Computed values

Compound; Symmetry; System; lab value; Theory; Result
MnFeCoSi; F-43m; (100) surface; -; DFT-r2SCAN; surface energy per unit area 2.30 J/m2
Th2Fe2In; Cmmm; -; -; DFT-r2SCAN; volume 23.2 Å³ per atom
CaZrSe3; P21/m; -; -; DFT-r2SCAN; volume 27.9 Å³ per atom
ZnFe4GaO8; R3m; -; -; r2SCAN+U; bulk modulus 188 GPa
Nb2Fe; Cmmm; -; -; DFT-r2SCAN; "shear modulus of elasticity 68 GPa; Young modulus 179 GPa"
LiHg2GaS4; I-4; -; -; r2SCAN+rVV10; bulk modulus 55 GPa
Sr3Tm2Si5; P21/m; -; -; DFT-r2SCAN; "formation energy ΔE_cp relative to the most competing phases 67 meV atom⁻¹; total DOS at the Fermi energy 0.45 per eV per atom"
Cu5Si2; P-42c; -; -; DFT-r2SCAN; volume 12.3 Å³ per atom
BaGeO2; Cmcm; -; -; DFT-r2SCAN; magnetic moment 0.00 μB/atom
Na6WO6; R-3; -; -; DFT-r2SCAN; bulk modulus 51 GPa
ZrGeO4; I41/a; -; bulk modulus = 238 GPa (high-pressure angle-dispersive powder X-ray diffraction); the RPA on the bulk modulus (on r2SCAN's orbitals); B_RPA 236 GPa
Ta2Mo2SiB6; Cmmm; -; -; DFT-r2SCAN; "ρ 9.94 g/cc; formation energy ΔE_cp relative to the most competing phases 94 meV atom⁻¹; cohesion energy 6.81 eV per atom; total DOS at the Fermi energy 0.29 per eV per atom"
MgAl2Se4; R-3m; -; -; DFT-r2SCAN; ε_elec from r2SCAN 5.25
ScVGe; I4/mmm; -; -; DFT-r2SCAN; "maximum local magnetic moment 1.81 Bohr magnetons; volume magnetization μ_0M 0.00 T; magnitude of the spin polarization at the Fermi level 0.00 %; E(lowest non-FM order) − E(FM) -160 meV per magnetic atom"
CrHfTiO7; P-3; -; -; r2SCAN+rVV10; theoretical energy gap 2.88 eV
anti-K2NiF4-type Ca4As2O; -; -; -; DFT-HSE06; theoretical energy gap 1.93 eV